DFT results

LuVO4 (space group C2/c, monoclinic), Sc-on-Lu substitution (Sc_Lu), 1 in 4 by DFT-HSE06 → calculated largest eigenvalue gap in the neighborhood of the Fermi level 4.070 eV, calculated HOMO-LUMO gap 4.070 eV; vs measured: undoped LuVO4 (I41/amd): band gap 3.76 eV (optical absorption)
ordered In0.25Al0.75N (space group Pm, monoclinic), C-on-N substitution (C_N) (site 4 of 4), 12.5% C by DFT (LDA) → calculated largest eigenvalue gap in the neighborhood of the Fermi level 1.480 eV, calculated HOMO-LUMO gap 0.000 eV